Simulation summary

Q: What does LDA give for A15 V3Ir [Pm-3n] (+4.5% shear strain between [110] and [001]) (remark: doubtful)?
A: The average DOS within approximately ±0.2 eV of the Fermi level is 0.726 states/eV per atom.

Q: What does optB88-vdW give for kesterite-type ZnCu2GeS4?
A: The Debye characteristic temperature from elastic data is 338.1 K.
Measurements on ZnCu2GeS4 (I-42m) find a Debye temperature of 340 K (polycrystal, from elastic constants, from ultrasonic pulse-echo speeds of sound).

Q: What does HSE06 give for β-MoSi2 [P6222] (+3% uniaxial strain along [0001], other dimensions held)?
A: The calculated bandgap is 0.63 eV.

Task: estimate the HSE06+D3(BJ) result for TiTe3 [P21/m].
Answer: calculated bandgap 0.00 eV